Simulation summary

| compound | symmetry | system | functional | remark | result | experiment |
|---|---|---|---|---|---|---|
| Ca4Pt3Ag | R-3m | neutral Ca-on-Ag antisite, 32-atom cell | r2SCAN | - | N(E) within ~0.4 eV of EF 0.350 states/eV per atom | - |
| Ba2LaRuO6 | P-1 | F substituting for O (site 3 of 3), 1 in 24 | HISS | not the ground state | computed energy of the lowest unoccupied state relative to the highest occupied state 2.045 eV; total spin moment ms of the cell 11 Bohr magnetons; largest local magnetic moment (spin contribution) 1.972 Bohr magnetons | - |
| Ni3Fe | #194 | - | HSE06 | - | N(E) within ~0.4 eV of EF 0.289 states/eV per atom; near-EF spin polarization -34.74 %; largest local magnetic moment (spin contribution) 3.442 Bohr magnetons | Ni3Fe (Cu3Au type, Pm-3m): ordered moment = 2.97 μB (for Fe, ordered, neutron diffraction) |
| LaBi2Sb2 | #63 | - | r2SCAN | doubtful: it includes the strain energy of another functional's geometry | formation energy from the elements -0.48 eV atom⁻¹ | - |
| Nb2MnPd | #123 | (110)-oriented surface, 8.1 Å thick layer | HSE06 | - | N(E) within ~0.2 eV of EF 0.501 states/eV per atom | - |
| TiSn3S7Se | #160 | neutral S monovacancy (site 3 of 3), supercell size: 24 atoms | r2SCAN | - | mean outward relaxation of the nearest neighbours around the defect 0.067 Å; largest displacement magnitude among host-lattice atoms 0.456 Å | - |
| Zn2Mo3O8 | #186 | - | r2SCAN+D3(BJ) | doubtful: this method may have relaxed the cell to another structure than the given one | computed max. energy gap near EF 0.879 eV; computed energy of the lowest unoccupied state relative to the highest occupied state 0.879 eV | band gap = 1.75 eV (polar hexagonal A2Mo3O8 (kamiokite type), single crystal, optical transmittance) |
| D022 MoNi3 | #139 | - | PBEsol | - | mean atomic volume 11.4 Å³ per atom | MoNi3 (Pmmn): volume = 11.90 Å³/atom (diffraction) |
| Sc2Ni3Zn | #194 | (10-10)-oriented surface, 4.3 Å thick layer | optB88-vdW | doubtful: it includes the strain energy of another functional's geometry | surface formation energy 2.06 J/m^2 | - |
| Sc5Zn4Al | #123 | (110)-oriented surface, 9.3 Å thick layer | PBEsol | - | N(E) within ~0.2 eV of EF 1.192 states/eV per atom | - |
| Mn2Ge | #194 | - | PBEsol | - | N(E) within ~0.4 eV of EF 0.958 states/eV per atom; near-EF spin polarization -12.04 %; largest local magnetic moment (spin contribution) 2.151 Bohr magnetons | - |
| CaLaYAg | #99 | (110)-oriented surface, 7.7 Å thick layer | SevenNet-l3i5 (machine-learned potential) | - | surface formation energy 0.47 J/m^2 | - |